DFT results

Calculations on MoSnS2Se2 in R3m (at 3 GPa) with r2SCAN+D3(BJ) yield a mean atomic volume of 20.2 Å^3/atom.
Calculations on Al2La3O9Ti in P-3m1 with r2SCAN meta-GGA yield an a-axis length of 5.431 angstrom, a lattice parameter c of 6.645 angstrom, a ρ of 6.482 g/cm^3, a mean nearest-neighbor separation of 2.055 angstrom, a shortest Al–neighbor distance in the first coordination shell of 1.878 angstrom and a maximum first-shell bond length around aluminum of 1.897 angstrom.
With r2SCAN+rVV10, we obtain for Hf6HgBi2 in P-62m a near-Fermi-level density of states (DOS, window half-width ≈ 0.2 eV) of 0.498 states/eV per atom.
Calculations on C5Mo2Ti2W in R3m ((0001)-plane biaxial strain: -2.4%) with r2SCAN meta-GGA yield an out-of-plane strain ε⊥ for the (0001) orientation of 2.021 %.
With DFT (PBEsol), we obtain for Cu2InU2 in P4/mbm (remark: not the ground state; without LO-TO splitting) a highest Γ-point phonon frequency of 216 cm-1.
With DFT (PBEsol), we obtain for CGe5Si4SnZr in R3 a formation energy from the elements of 0.26 eV per atom.
With DFT-LDA, we obtain for Cd4S2SeTe in Amm2 ((100)-plane biaxial strain: -1.6%) an elastic strain energy of 3.671 meV per atom and an avg. in-plane stress (+ = tension) of -1.343 GPa.
With DFT-LDA, we obtain for Zr2Pt3 in I4/mmm a near-Fermi-level density of states (DOS, window half-width ≈ 0.2 eV) of 0.525 states/eV per atom.
Calculations on Hg4Zn2S3Te3 in P3m1 with DFT (PBEsol) (remark: doubtful) yield a lattice parameter c of 20.94 angstrom.
Calculations on CO2 in P4_2/mnm (under an applied pressure of 1.5 GPa) with MS2 yield a conduction-band effective mass of 0.73 m_e.
Calculations on Ge4Ni3PtRh4 in P-43m (under an applied pressure of 9 GPa) with vdW-DF-cx yield a near-Fermi-level density of states (DOS, window half-width ≈ 0.4 eV) of 0.434 states/eV per atom.
Calculations on CdSnAsSb in Cc with mBJ (remark: doubtful: the gap is so narrow that the bands may be crossed or inverted) yield a calculated band gap of 0.12 eV.
Calculations on HfO4Pt in I4_1md with HSE06 hybrid DFT yield a mean atomic volume of 11.6 Å^3/atom.
Calculations on Mg3ZnS4 in P-43m with GLLB-SC yield a calculated minimum direct band gap of 5.159 eV.
Calculations on Co2Hf2InIr2Pb in P-4m2 (using the Hf2Ir2Co2InGa cell parameters) with r2SCAN meta-GGA yield a mean nearest-neighbor separation of 2.685 angstrom and an average Pb-site bond length (14 nearest neighbors) of 2.914 angstrom.
Calculations on Co2CrMnZr2 in Cmcm with DFT-LDA yield a near-Fermi-level density of states (DOS, window half-width ≈ 0.4 eV) of 1.303 states/eV per atom, a spin polarisation in the vicinity of the Fermi level of -4.38 % and a maximum local spin moment of 1.070 μ_B.
Calculations on AsSe in Cmc2_1 (under an applied pressure of 4.5 GPa) with r2SCAN meta-GGA yield a near-Fermi-level density of states (DOS, window half-width ≈ 0.4 eV) of 0.326 states/eV per atom.
Calculations on C10H20MgO12 in P-1 (at 0.5 GPa) with HLE17 yield a calculated minimum direct band gap of 3.613 eV.
Calculations on Ag3FO4S in P-43m ((001)-plane biaxial strain: -1.2%) with DFT-LDA yield a mean atomic volume of 12.9 Å^3/atom.
With DFT-LDA, we obtain for Hf3GaC in Pm-3m (remark: without LO-TO splitting) a highest Γ-point phonon frequency of 649 cm-1.
Calculations on CrO2Sr in P4/mmm (using the SrCuO2 cell parameters) with r2SCAN meta-GGA (remark: doubtful) yield a single-crystal elastic constant C44 of 58.94 GPa, a VRH Poisson's ratio of 0.255, a longitudinal wave velocity of the polycrystalline aggregate of 6.984 km/s, a polycrystalline transverse sound velocity of 4.005 km/s and a θD^el of 560.0 K.
When AgCsF3 (I4/mcm) is measured, the volume is 17.94 Å³/atom (diffraction). With SevenNet-0 (machine-learned potential), we obtain for AgCsF3 in I4/mcm a mean atomic volume of 19.0 Å^3/atom.
With r2SCAN meta-GGA, we obtain for Nb3V2W3 in Immm a near-Fermi-level density of states (DOS, window half-width ≈ 0.2 eV) of 0.837 states/eV per atom, a polycrystalline shear modulus in the Voigt-Reuss-Hill approximation of 79.95 GPa, a Young's modulus (Voigt–Reuss–Hill average) of 214.4 GPa, a VRH Poisson's ratio of 0.341, a longitudinal wave velocity of the polycrystalline aggregate of 5.237 km/s and a polycrystalline transverse sound velocity of 2.572 km/s.
With PET-OMat-S (machine-learned potential), we obtain for HfN4Zr4 in I4/m a mean atomic volume of 13.4 Å^3/atom.